Calculated properties

Within r²SCAN, LiSc6HfTa2C6Cl6 (space group C2/m) is found to have a bulk modulus of 79 GPa.

ThPd12La3S16 (space group Fm-3) was studied in r²SCAN, where its bulk modulus equals 110 GPa.

spinel Ni3S4 was studied in r²SCAN, where its bulk modulus equals 102 GPa.

La3IrIn4 (space group I4/mcm) was studied in r²SCAN, where its bulk modulus equals 61 GPa.

Within r²SCAN, Sc2Ca7O10 (space group P-1) is found to have a bulk modulus of 118 GPa.

Within r²SCAN+U, WMgO4 (space group Cmmm) is found to have a bulk modulus of 156 GPa. As measured, WMgO4 (wolframite, P2/c) has a bulk modulus of 160 GPa (powder, high-pressure x-ray diffraction).

Sc6Hf21C25 (space group R-3m) was studied in GGA-PBEsol, where its bulk modulus equals 210 GPa.

SnCdNi6N2 (space group Fm-3m) was studied in r²SCAN, where its bulk modulus equals 203 GPa.

Within GGA-PBEsol, Ta2O5 (space group C2/m) is found to have a bulk modulus of 69 GPa.

Within r²SCAN, VCo2N3 (space group Imm2) is found to have a bulk modulus of 158 GPa.

Within r²SCAN, PdAgO2 (space group Pmmm) is found to have a bulk modulus of 136 GPa.

Within GGA-PBEsol, SrIr2BeB (space group P4/mmm) is found to have a bulk modulus of 91 GPa.

Pt5ScGe (space group P4/mmm) was studied in DFT-LDA, where its bulk modulus equals 232 GPa.

NiFeSi2 (space group P21) was studied in r²SCAN, where its bulk modulus equals 202 GPa.

SnMgCa3Te5 (space group P3m1) was studied in r²SCAN+rVV10, where its bulk modulus equals 44 GPa.

ScCoSi (space group Pnma) was studied in r²SCAN, where its bulk modulus equals 123 GPa.

Within GGA-PBEsol, AlHg2LiO4 (space group P2/c) is found to have a bulk modulus of 59 GPa.

Within r²SCAN+rVV10, chalcopyrite GaCuTe2 is found to have a bulk modulus of 58 GPa. In the lab, GaCuTe2 (I-42d) shows a bulk modulus of 51.5 GPa (from speeds of sound).

Within r²SCAN, NbZrS3 (space group P21/m) is found to have a bulk modulus of 82 GPa.

Within r²SCAN, Be3ZnSe3S (space group Pmn21) is found to have a bulk modulus of 79 GPa.

BiBa2LiTe (space group P63/mmc) was studied in r²SCAN+rVV10, where its bulk modulus equals 31 GPa.

Within r²SCAN, Ga7AgGd8O24 (space group P21/m) is found to have a bulk modulus of 183 GPa.

Ru2AcGe2 (space group Fddd) was studied in r²SCAN, where its bulk modulus equals 122 GPa.

Within r²SCAN, PN2H (space group P212121) is found to have a bulk modulus of 67 GPa.

Gd3NiAlO7 (space group P63) was studied in r²SCAN, where its bulk modulus equals 123 GPa.

Within r²SCAN, CsTa8B2Te8 (space group P4/m) is found to have a bulk modulus of 29 GPa.

Within r²SCAN, AgCu3Lu4 (space group Im-3m) is found to have a bulk modulus of 85 GPa.

Y2MgPdO6 (space group P21/c) was studied in r²SCAN, where its bulk modulus equals 176 GPa.

Within r²SCAN+rVV10, WVTi2 (space group Fm-3m) is found to have a bulk modulus of 168 GPa.

Within r²SCAN, MgCs2GeCl6 (space group Amm2) is found to have a bulk modulus of 23 GPa.

Os2Re6HfScHo2 (space group P3m1) was studied in r²SCAN, where its bulk modulus equals 240 GPa.

Within r²SCAN, Rb2Ge2O3 (space group I213) is found to have a bulk modulus of 33 GPa.